| Formula | Space group | System | Method | Remark | Result | expt. |
|---|---|---|---|---|---|---|
| InSb3S6 | - | two-dimensional crystal | HSE06@PBE | doubtful | ionization potential 5.84 eV | - |
| tetragonal ZrTi2N3 | I4/mmm, no. 139 | (001) in-plane biaxial strain of +2%, no out-of-plane cell relaxation | PET-MAD-S 1.6 (machine-learned potential) | without LO-TO splitting | highest Γ-point phonon frequency 562 cm^-1 | - |
| ZrVN2 | P-3m1 | -4.5% biaxial strain in the (0001) plane | RPBE | - | mean atomic volume 10.4 Å3/atom | - |
| B2 CoAl | Pm-3m, no. 221 | - | EAM (force field) | - | mean atomic volume 13.1 Å3/atom | - |
| orthorhombic GeSiO4 | Cmmm, no. 65 | +1.2% axial strain in the [100] direction | HSE03 | - | calculated Eg 4.34 eV | - |
| monoclinic Al4PAs2Sb | Cm, no. 8 | - | DFT (PBEsol) | - | formation energy from the elements -0.35 eV per atom | - |
| B1 MgS | - | +1% equibiaxial strain in (001) | DFT (PBEsol) | - | lowest optical phonon frequency at Γ (imaginary shown as negative) 220.7 cm^-1; direction-averaged optical dielectric constant 5.536; n∞ (orientational average) 2.353; birefringence n∥ − n⊥ relative to the optic axis -0.008 | unstrained MgS (B1, Fm-3m): refractive index = 2.271 (at 589 nm); unstrained MgS (rock-salt, Fm-3m): electronic permittivity = 5.11 |
| tetragonal TaRuNiAl | P4mm, no. 99 | - | PET-OMat-S (machine-learned potential) | - | lowest optical phonon frequency at Γ (imaginary shown as negative) 131.8 cm^-1 | - |
| monoclinic AgInW2O8 | P2/c, no. 13 | - | r2SCAN meta-GGA | - | unit cell dimension a 10.26 Å; cell length b 5.844 Å; unit cell dimension c 5.061 Å; mass density 7.863 g cm⁻³; mean nearest-neighbor separation 1.909 Å; angle between the a and c axes of the conventional cell 91.03 deg | a = 10.44, b = 5.87, c = 5.07 Å (crystal structure determination, on the paper's own axes) |
| CdZnSe2 | P-4m2 | - | r2SCAN meta-GGA | - | mean atomic volume 25.5 Å3/atom | - |
| hexagonal-diamond Ge | P6_3/mmc, no. 194 | (0001) in-plane biaxial strain of +3.6%, no out-of-plane cell relaxation | GFN1-xTB (tight binding) | - | lowest optical phonon frequency at Γ (imaginary shown as negative) 54.11 cm^-1 | - |
| InGaSb2 | F-43m | - | SevenNet-0 (machine-learned potential) | - | GH 12.81 GPa; E_Hill 34.36 GPa; highest Γ-point phonon frequency of the simulation cell 169.4 cm^-1; ΔE vs. P-4m2 order 3.585 meV atom⁻¹; Poisson's ratio from the Hill-averaged bulk and shear moduli 0.342; empirical Vickers hardness estimate 1.934 GPa | - |